Computed values

PET-OMat-S (machine-learned potential) run on MgMnO2 (P4/mmm, tetragonal) (remark: not the ground state) finished: volume = 10.7 Å³/atom
HSE12s run on Li2MgIn (Fm-3m, cubic) finished: volume = 18.8 Å³/atom
vdW-DF2 run on B3 ZnO, -0.8% biaxial strain in the (110) plane finished: volume = 12.9 Å³/atom [lab value: unstrained ZnO (P63mc): volume = 11.90 Å³/atom (293 K, diffraction)]
DFT (PBEsol) run on Al3BN2P2 (P-4m2), +0.8% biaxial strain in the (001) plane finished: volume = 12.9 Å³/atom
PET-OMat-S (machine-learned potential) run on Sr2Ir3Ag (R-3m, rhombohedral) finished: volume = 20.1 Å³/atom
MS0 run on GaAl2P3 (P3m1, trigonal), at 2 GPa finished: volume = 20.1 Å³/atom
HSE06 hybrid DFT run on ordered In0.4Ga0.6P0.6As0.4 (R3m, rhombohedral), +0.5% biaxial strain in the (11-20) plane finished: volume = 23.7 Å³/atom
MACE-MPA-0 (machine-learned potential) run on FeGe (Pm-3m, cubic) finished: volume = 11.7 Å³/atom [lab value: FeGe (P213): volume = 12.89 Å³/atom (diffraction)]
r2SCAN+D3(BJ)-ATM run on LuCuO2 (R-3m), +2% biaxial strain in the (10-10) plane finished: volume = 14.7 Å³/atom
bond-order (force field) run on ZnTe, +1.5% uniaxial strain along [111] finished: volume = 27.6 Å³/atom [lab value: unstrained ZnTe (F-43m): volume = 28.22 Å³/atom (diffraction)]
PET-MAD-S 1.6 (machine-learned potential) run on Ag2InBS4 (I-4, tetragonal) finished: volume = 20.2 Å³/atom
MACE-MPA-0 (machine-learned potential) run on ScCuO2 (C2/m, monoclinic) finished: volume = 13.1 Å³/atom [lab value: ScCuO2 (P63/mmc): volume = 12.79 Å³/atom (300 K, diffraction)]
N12 run on Sc2PO (R-3m, rhombohedral) finished: volume = 13.9 Å³/atom
DFT (PBEsol) run on BaNiSnGe2 (I4mm, tetragonal) finished: volume = 21.4 Å³/atom
DFT-LDA run on ZnCN2 (I-42d, tetragonal), at 4 GPa finished: volume = 11.7 Å³/atom [lab value: ZnCN2 (I-42d) at ambient pressure: volume = 13.16 Å³/atom (293 K, diffraction)]
r2SCAN+D3(BJ)-ATM run on Rb6OTe2 (P-3m1, trigonal) finished: volume = 36.4 Å³/atom
DFT (PBEsol) run on HfZr2Co3Zn3In3 (Imm2, orthorhombic) finished: volume = 15.8 Å³/atom
PET-OMat-S (machine-learned potential) run on ordered Ga0.25Al0.75P0.25As0.75 (Cm, monoclinic) finished: volume = 22.9 Å³/atom
r2SCAN meta-GGA run on BaMgAsH (P3m1) finished: volume = 22.5 Å³/atom
HSEsol run on BaPbSe3 (C2/m, monoclinic) finished: volume = 32.9 Å³/atom
SCAN run on LaPbSbO6 (P312, trigonal) finished: volume = 14.9 Å³/atom
r2SCAN meta-GGA run on In8SnPb (C2/m, monoclinic), -0.8% biaxial strain in the (010) plane finished: volume = 26.9 Å³/atom
r2SCAN meta-GGA run on YTiSe (P4/nmm) finished: volume = 22.7 Å³/atom
rVV10 run on HfZrSnC (P6_3mc, hexagonal) finished: volume = 18.2 Å³/atom